With r²SCAN, we obtain for ordered Hf0.5Zr0.5O2 [I41/a] a maximum phonon frequency at Γ (simulation cell) of 718.8 cm⁻¹ and a formation energy referenced to the P42/nmc phases of HfO2 and ZrO2 of 0.855 meV per atom.

Calculations on Fe4AlGeO8 [F-43m] with r²SCAN (remark: doubtful: it includes the strain energy of another functional's geometry) yield a formation enthalpy of -1.9 eV per atom.

Calculations on WMoS2Se2 [P-6m2] with rev-vdW-DF2 yield a lattice constant a of 3.231 Å, a c of 12.73 Å, a crystal density of 7.238 g/cm3, a mean nearest-neighbor separation of 2.478 Å and an average bond length from W to its 6 closest atoms of 2.430 Å.

Calculations on a Sn-on-Cr substitution (SnCr) in Ti2CrN3 [P-3m1] (1 in 4) with PBEsol yield a substitution energy of 3.7 eV.

With r²SCAN, we obtain for the w-BN(10-10) surface (11.0 Å film) (remark: doubtful: it includes the strain energy of another functional's geometry) a surface energy γ of 2.2 J/m².

Calculations on LiBiO3 [R-3c] with HSE06@PBE yield a theoretical min. direct gap of 1.713 eV. As measured, LiBiO3 (Pccn) has an optical gap of 1.63 eV (diffuse reflectance).

Calculations on the ZrTi2N3(10-10) surface [P-3m1] (5.3 Å film) with PBE (remark: doubtful: it includes the strain energy of another functional's geometry) yield a surface energy γ of 2.7 J/m².

With LDA, we obtain for a 2D sheet of rhombohedral MoS2 (2 layers) (remark: doubtful) an ionisation energy of 5.6 eV. As measured, MoS2 (2H monolayer, P63/mmc) has an ionisation energy of 6.02 eV (monolayer, UPS).

With PBE, we obtain for LaMnFeGe2 [I-4m2] a lattice constant a of 4.092 Å, a c of 10.76 Å, a crystal density of 7.277 g/cm3, a mean nearest-neighbor separation of 2.581 Å and a minimum distance between any two atoms of 2.424 Å.

Calculations on ordered Ga0.5Al0.5P [P3m1] with PBE yield a lattice constant a of 3.884 Å and a c of 6.388 Å.

Calculations on ordered Sn0.25Ge0.75 [R3m] with PBEsol yield a cell volume per atom of 26 Å³ per atom.

With PBEsol, we obtain for anatase IrO2 [I41/amd] an average DOS within approximately ±0.2 eV of the Fermi level of 0.599 states/eV per atom.

With PBE, we obtain for neutral antisite Ag on the Ti sublattice (AgTi) in Ti6AgAu [Fm-3m] (32-atom cell, from the pure elements) a ΔEf of 0.2 eV.

Calculations on KInTe2 [I4/mcm] with LDA yield a theoretical largest spacing between adjacent energy levels near the Fermi level of 0.863 eV and a theoretical E_LUMO − E_HOMO of 0.863 eV.

With HSE06, we obtain for the (100) surface of TiO2 (anatase) (5.7 Å film) an electron affinity (EA) of 4.3 eV. Experiment gives TiO2 (anatase, I41/amd) an electron affinity of 3.9 eV.

Calculations on CuPt-ordered Ga2AsSb [R3m] with PBE+D3 (remark: doubtful) yield an average DOS within approximately ±0.2 eV of the Fermi level of 0.030 states/eV per atom.

Calculations on the (001) surface of MnP-type IrSi [Pnma] (9.4 Å film) with PBEsol yield a mean nearest-neighbor separation of 2.385 Å, a film thickness (nucleus to nucleus) of 8.258 Å and a minimum distance between any two atoms of 2.373 Å.

With WC, we obtain for the CsKSnCl6(110) surface [F-43m] (11.2 Å film) a theoretical min. direct gap of 2.558 eV.

With PW91, we obtain for Sn substituting for Al (site 2 of 2) in Ga2AlN3 [P3m1] (25% Sn) (remark: doubtful) a M_tot per cell of 0.364 Bohr magnetons and a max. atomic spin moment ms of 0.168 Bohr magnetons.

With PBE, we obtain for an In-on-Si substitution (InSi) in FeB-type TiSi (1 in 16) a substitution energy of 2.3 eV.

With PBE, we obtain for the ZrNbCN(11-20) surface [P3m1] (4.7 Å film) (remark: doubtful: it includes the strain energy of another functional's geometry) a surface energy γ of 3.0 J/m².

With r²SCAN, we obtain for beta-MoB2 [R-3m] an average DOS within approximately ±0.4 eV of the Fermi level of 0.284 states/eV per atom.

Calculations on the Ru2Co3Si5(110) surface [P4/mmm] (6.1 Å film) with SevenNet-0 (machine-learned potential) yield a surface energy γ of 0.8 J/m².

Calculations on the AgInSn(11-20) surface [P3m1] (8.7 Å film) with r²SCAN+D3(BJ) (remark: doubtful: it includes the strain energy of another functional's geometry) yield a surface energy γ of 0.6 J/m².

Calculations on V substituting for Hf (4-fold site) in Hf2SnSiO8 [I-4m2] (1 in 4) with PBE yield a M_tot per cell of 1 Bohr magnetons and a max. atomic spin moment ms of 1.183 Bohr magnetons.

With r²SCAN, we obtain for a neutral O interstitial in Zr3MoC4 [R-3m] (32-atom cell) a maximum host-atom displacement of 0.243 Å.

With HSEsol, we obtain for a 2D sheet of Al6Te3SeS2 (remark: doubtful) an electron affinity (EA) of 3.6 eV.

Calculations on ordered Mg0.5Zn0.5O [Pmc21] with MS2 (remark: doubtful: it includes the strain energy of another functional's geometry) yield a formation enthalpy of -2.0 eV per atom.

Calculations on Mg2Zn3CdSSe5 [P3m1] with PBEsol yield a hole effective mass (harmonic mean over directions) of 0.416 m₀.

With rVV10, we obtain for a 2D sheet of HfSnSe2Te2 [P2/m] (2 layers) a cleaving energy of 0.4 J/m².

With r²SCAN, we obtain for Na [P63/mmc] a cell volume per atom of 38 Å³ per atom. Experimentally, it has a volume of 37.81 Å³/atom (5 K, diffraction).

Calculations on ordered Mo0.5W0.5O3 [P4mm] with PBE yield a lattice constant a of 5.313 Å.